Within PBE0, LiBiZrTiO6 in Cm is found to have a calculated smallest direct gap of 5.144 eV. Within rSCAN, monoclinic In2Ga3Al3N8 in Pm is found to have a calculated smallest direct gap of 1.504 eV. When Al0.5In0.5N (alloy, wurtzite, P63mc) is measured, the optical gap is 2.56 eV (film, sputtered on sapphire, degenerate n-type 10^20-10^21 cm-3, Burstein-Moss shifted). InAlN2 in P3m1 (+1% uniaxial strain along [0001]) was studied in PBEsol, where its calculated smallest direct gap equals 0.849 eV. Within r2SCAN+D3(BJ), hexagonal HgZnS2 in P63mc is found to have a calculated smallest direct gap of 0.888 eV. Within LDA, antifluorite K2Se (+3% biaxial strain in the (001) plane) is found to have a calculated smallest direct gap of 1.950 eV. Within PBEsol, monoclinic In2Al3NP4 in Cm (-2% biaxial strain in the (010) plane) is found to have a calculated smallest direct gap of 0.996 eV. Experiment gives Cd0.25Zn0.75S (alloy, P63mc) a band gap of 3.2 eV (film, optical absorption). trigonal CdZn3S4 in P3m1 (+3% biaxial strain in the (0001) plane) was studied in PBEsol, where its calculated smallest direct gap equals 1.434 eV. Within revPBE, monoclinic AlScTa2O8 in P2 (at 12 GPa) is found to have a calculated smallest direct gap of 4.069 eV.